{"formula": "orthorhombic MoS₈W₃", "sg": "Imm2", "case": "(010) biaxial strain, ε = +2%", "xc": "r²SCAN", "hole mass (harmonic mean over directions) [m_e]": 0.569}
{"formula": "hexagonal BiK₃", "sg": "P6₃/mmc", "xc": "PET-OMat-S (machine-learned potential)", "volume [Å³ per atom]": 46.9, "experiment": "volume 45.17 Å³/atom (diffraction)"}
{"formula": "rhombohedral LiOSbTe", "sg": "R3m", "xc": "PBEsol", "volume [Å³ per atom]": 19.0}
{"formula": "hexagonal KS", "sg": "P6̄2m", "xc": "PBE", "density [g/cm³]": 1.876, "mean distance to the nearest neighbour [Å]": 2.675, "lattice constant a [Å]": 8.585, "lattice constant c [Å]": 5.921, "mean distance from the K site to its 6 nearest neighbours [Å]": 3.254, "experiment": "density 1.95 g/cm³, a = 8.49, c = 5.84 Å (X-ray rotation and powder photographs)"}
{"formula": "In2AlP2As", "sg": "P3m1", "xc": "PBE", "electron effective mass [electron masses]": 0.06}
{"formula": "monoclinic AlAs₂Ga₂P", "sg": "C2", "case": "(001) biaxial strain, ε = +1.5%", "xc": "WC", "computed band gap [eV]": 1.14}
{"formula": "trigonal AlB₂P₂Sb", "sg": "P3m1", "xc": "PBE+D3(BJ)", "lowest optical phonon at the zone centre (negative if imaginary) [cm⁻¹]": 97.05}
{"formula": "InOF", "sg": "Fddd", "case": "+1.5% biaxial strain in the (010) plane", "xc": "PET-OMat-S (machine-learned potential)", "volume [Å³ per atom]": 13.4, "experiment": "unstrained InOF (Fddd): volume 12.48 Å³/atom (diffraction)"}
{"formula": "orthorhombic HfS₄Sn", "sg": "Cmmm", "case": "(001) biaxial strain, ε = +0.75%", "xc": "PBEsol", "density of states within about 0.2 eV of the Fermi level [states/eV per atom]": 0.066, "energy relative to the unstrained cell [meV/atom]": 0.887, "mean in-plane stress, positive in tension [GPa]": 0.927}
{"formula": "Mo2GeSi3", "sg": "Amm2", "case": "+1.6% uniaxial strain along [100]", "xc": "TPSS", "computed band gap [eV]": 0.00}
{"formula": "cubic BaHfO₆SrTa", "sg": "F4̄3m", "xc": "r2SCAN+rVV10", "computed band gap [eV]": 0.00}
{"formula": "PbCuO2", "sg": "P4/nmm", "case": "+1.6% biaxial strain in the (001) plane", "xc": "rev-vdW-DF2", "lattice constant a [Å]": 3.924, "lattice constant c [Å]": 8.418, "density [g/cm³]": 7.758, "mean distance to the nearest neighbour [Å]": 2.077, "shortest distance from Pb to its first shell of neighbours [Å]": 2.330, "longest distance from Pb to its first shell of neighbours [Å]": 2.330}
{"formula": "TaNbAl6", "sg": "C2/m", "case": "at 2 GPa", "xc": "PW91", "density of states within about 0.2 eV of the Fermi level [states/eV per atom]": 0.132}
{"formula": "cubic double perovskite GaO₆SbSr₂", "xc": "RPBE", "remark": "doubtful", "hole mass (harmonic mean over directions) [m_e]": 0.995}
{"formula": "tetragonal GaInN₂", "sg": "P4/mmm", "case": "5 GPa", "xc": "PBEsol+D3(BJ)", "remark": "doubtful", "density of states within about 0.2 eV of the Fermi level [states/eV per atom]": 0.088}
{"formula": "orthorhombic As₂K₂Ti", "sg": "Ibam", "xc": "rev-vdW-DF2", "remark": "doubtful: it includes the strain energy of another functional's geometry", "formation energy [eV per atom]": -0.65}
{"formula": "rhombohedral Cl₆ScY", "sg": "R3", "xc": "HSE06", "computed band gap [eV]": 5.50}
{"formula": "SrHfS3", "sg": "P3m1", "xc": "r²SCAN", "hole mass (harmonic mean over directions) [m_e]": 0.693}
{"formula": "C", "case": "2D slab", "xc": "PW91", "lowest optical phonon at the zone centre (negative if imaginary) [cm⁻¹]": 814.4}
{"formula": "InTe-II", "case": "(001) in-plane biaxial strain of -3.6%, no out-of-plane cell relaxation", "xc": "PET-OMat-S (machine-learned potential)", "lowest optical phonon at the zone centre (negative if imaginary) [cm⁻¹]": 55.37}
{"formula": "cubic Cu₂O", "sg": "Pn3̄m", "case": "4 GPa", "xc": "r²SCAN", "lattice constant a [Å]": 4.217, "density [g/cm³]": 6.339, "mean distance to the nearest neighbour [Å]": 1.826, "shortest distance from Cu to its first shell of neighbours [Å]": 1.826, "longest distance from Cu to its first shell of neighbours [Å]": 1.826, "change in volume [%]": -2.877, "experiment": "Cu2O (Pn-3m) at ambient pressure: a = 4.25 Å, density 6 g/cm³ (293 to 298 K)"}
{"formula": "B2 AuMg", "case": "+3.6% uniaxial deformation along [001]", "xc": "PBE", "lowest optical phonon at the zone centre (negative if imaginary) [cm⁻¹]": 184.5}
{"formula": "trigonal MoN₃TiV", "sg": "P3m1", "case": "2 GPa", "xc": "PBEsol", "change in volume [%]": -0.584}
{"formula": "rhombohedral HfLi₈O₆", "sg": "R3̄", "case": "(0001) biaxial strain, ε = +3.6%", "xc": "PBEsol", "lattice constant a [Å]": 5.637, "lattice constant c [Å]": 15.01, "density [g/cm³]": 3.980, "mean distance to the nearest neighbour [Å]": 1.976, "shortest distance from Li to its first shell of neighbours [Å]": 1.937, "longest distance from Li to its first shell of neighbours [Å]": 2.645}
{"formula": "Sr2ZrPbO6", "sg": "P4/mmm", "xc": "LDA", "remark": "doubtful: it includes the strain energy of another functional's geometry", "formation energy [eV per atom]": -2.83}
{"formula": "Sc2InAl3N6", "sg": "C2/m", "xc": "PBE", "volume [Å³ per atom]": 10.5}
{"formula": "cubic AsIn₂P", "sg": "F4̄3m", "xc": "MACE-MPA-0 (machine-learned potential)", "lowest optical phonon at the zone centre (negative if imaginary) [cm⁻¹]": 50.78}
{"formula": "rhombohedral KS₂Y", "sg": "R3̄m", "case": "+3% uniaxial deformation along [11̄00]", "xc": "PBEsol", "computed smallest direct gap [eV]": 2.918}
{"formula": "cubic CdCr₆Ge", "sg": "Pm3̄", "xc": "MACE-MPA-0 (machine-learned potential)", "volume [Å³ per atom]": 12.9}
{"formula": "orthorhombic HfO₆Sr₂Zr", "sg": "Amm2", "xc": "r²SCAN", "remark": "doubtful", "hole mass (harmonic mean over directions) [m_e]": 1.476}
{"formula": "orthorhombic HfNbO₄", "sg": "Pmn2₁", "xc": "vdW-DF2", "remark": "doubtful: it includes the strain energy of another functional's geometry", "formation energy [eV per atom]": -3.22}
{"formula": "cubic CoNi₂Pd", "sg": "F4̄3m", "xc": "PET-OMat-S (machine-learned potential)", "volume [Å³ per atom]": 12.2}